Calculated properties

When Al2B3As5 (No. 160) is calculated with r2SCAN, the reciprocal of the direction-averaged inverse hole effective mass is 0.307 m0.
We ran PBEsol on a sheet of Zr3VS8 and found that its ΔHf is -1.34 eV atom⁻¹.
We ran PBE+D3(BJ) on ZrSeTe (No. 187) (+2% strain applied along the [11-20] axis) (remark: doubtful) and found that its electronic density of states near the Fermi level (within about 0.2 eV) is 0.393 states/eV per atom.
We ran WC on Al3PAs2 (No. 44) (in the unit cell of Ga3PAs2) and found that its reciprocal of the direction-averaged inverse hole effective mass is 0.272 m0.
When an ultrathin sheet of SnSSe (uniaxial strain of +1.5% in the sheet plane, transverse to the shortest primitive vector) is calculated with PBE, the ⟨dNN⟩ is 2.651 angstrom, the vertical distance between the top and bottom atoms is 3.057 angstrom, the shortest S nearest-neighbour distance is 2.620 angstrom, the largest S–ligand distance in the first coordination shell is 2.650 angstrom and the lateral strain ε_lat (in-plane) is -0.348 %.
We ran PBEsol on Nb2VN3 (No. 71) (3 GPa) and found that its total magnetic moment per atom is 0.14 μB per atom.
When HfZr2Se6 (C2/m) (+0.8% uniaxial strain along [100]) is calculated with SevenNet-l3i5+D3(BJ) (machine-learned potential), the E_strained − E_unstrained is 0.395 meV/atom and the applied uniaxial stress (σ > 0 for tension) is 0.643 GPa.
We ran GW (G₀W₀@PBE) on Cu2GaAlO4 (No. 10) and found that its calculated minimum vertical band gap is 2.467 eV.
We ran WC on CdZnSeTe (No. 160) and found that its calculated band gap Eg is 0.00 eV.
We ran LDA on LaAlO3 (P3m1) (on the lattice of LaScO3) and found that its calculated minimum vertical band gap is 2.243 eV. When unstrained LaAlO3 (perovskite, R-3c) is measured, the band gap is 5.6 eV.
We ran BLYP on ordered Sn0.5Si0.5C (No. 160) and found that its lowest optical phonon frequency at Γ (imaginary shown as negative) is 173.4 cm-1 and its average ε∞ is 8.449.
We ran rVV10 on Pb5C4Ge (R3m) and found that its electronic density of states near the Fermi level (within about 0.2 eV) is 0.201 states/eV per atom.
When PtNi (R-3m) (on the lattice of PtCu) is calculated with PBEsol, the intraband plasma frequency ωp (E ∥ c) is 5.865 eV, the direction-averaged resistivity scaling figure of merit (ρ0λ) is 5.076 10⁻¹⁶ Ω m², the product of resistivity and electron mean free path in the ab plane is 4.713 10⁻¹⁶ Ω m² and the ρλ product along [001] is 5.999 10⁻¹⁶ Ω m².
We ran r²SCAN+rVV10 on CoPbH3 (No. 63) (+2.4% biaxial strain parallel to (010), zero out-of-plane strain) and found that its electronic density of states near the Fermi level (within about 0.2 eV) is 0.453 states/eV per atom, its E_strained − E_unstrained is 6.073 meV/atom and its average in-plane stress (tensile positive) is 3.495 GPa.
When AuSn8Sb (C222) is calculated with SCAN (remark: doubtful: it includes the strain energy of another functional's geometry), the ΔHf is 0.06 eV atom⁻¹.
We ran HSE06 on an ultrathin sheet of CdCl2 (cadmium chloride) and found that its EA is 3.66 eV.
When Ag3NbS4 (No. 215) is calculated with PBE, the ΔHf is -0.51 eV atom⁻¹.
When WGeSi (Cmcm) is calculated with r2SCAN, the atomic volume is 14.2 Å³ per atom.
When AuAgNi2In2 (P-6m2) is calculated with PBE, the atomic volume is 17.1 Å³ per atom.
When Ba2OS (No. 166) (+1% equibiaxial strain in (0001)) is calculated with PBEsol, the lattice parameter a is 4.190 angstrom, the c lattice constant is 20.44 angstrom, the density is 5.172 g/cm^3, the ⟨dNN⟩ is 2.899 angstrom, the shortest Ba nearest-neighbour distance is 2.833 angstrom and the largest Ba–ligand distance in the first coordination shell is 3.096 angstrom.
We ran PBE on MgMn5S3Se3 (No. 156) (-3% equibiaxial strain in (10-10)) and found that its total magnetic moment per atom is 2.08 μB per atom.
We ran PBE+D3(BJ) on SnPtS2Se2 (No. 10) (remark: without LO-TO splitting) and found that its highest Γ-point phonon frequency is 301 cm-1.
We ran PBE+D3(BJ) on KYF2I2 (No. 160) and found that its C13 is 11.94 GPa, its C33 is 42.11 GPa, its C44 is 10.35 GPa and its isotropic Poisson ratio (VRH) is 0.354.
We ran PBE on Li2MgMn3O8 (No. 166) and found that its largest atomic spin magnetic moment is 2.874 μB. Experimentally, Li2MgMn3O8 (cation-ordered cubic spinel, P4332) has an ordered moment of 3 μB (powder, for Mn, 1.8 K, SQUID magnetisation isotherm up to 7 T).
When HgZn4S3Se2 (No. 160) is calculated with LDA, the atomic volume is 21.0 Å³ per atom.
We ran rigid-ion Morse (force field) on anatase-type SnO2 (I41/amd) (-2% uniaxial strain along [110]) and found that its E_strained − E_unstrained is 3.161 meV/atom and its applied uniaxial stress (σ > 0 for tension) is -3.790 GPa.
When an ultrathin sheet of ZrSn2S6 (under an in-plane biaxial strain of +0.5%) is calculated with HSE06@PBE, the EA is 5.42 eV.
We ran MACE-MPA-0 (machine-learned potential) on VNbC2 (P-6m2) (remark: without LO-TO splitting) and found that its highest Γ-point phonon frequency is 625 cm-1.
We ran r2SCAN on ZrSi2 (zirconium disilicide) (No. 225) and found that its atomic volume is 20.7 Å³ per atom. When ZrSi2 (Cmcm) is measured, the volume is 16.79 Å³/atom (diffraction).
We ran GLLB-SC on orthorhombic perovskite barium metaplumbate (remark: doubtful: the differences between the cells may be largely numerical noise or rounding) and found that its electron band mass is 0.41 m0.
When cubic strontium ferrate(IV) (spin-restricted) is calculated with PBE (remark: doubtful: it includes the strain energy of another functional's geometry), the E − EFM (reference started ferromagnetic) is 1212 meV per Fe atom.
When ScAlBN3 (No. 164) is calculated with r2SCAN, the atomic volume is 10.3 Å³ per atom.